How well do first-principles methods describe C14H18Cl2N2 (C2)?

Volume. In the lab it is 9.82 Å³/atom (100 K, diffraction). Calculations give 9.39 Å³/atom with r2SCAN+rVV10.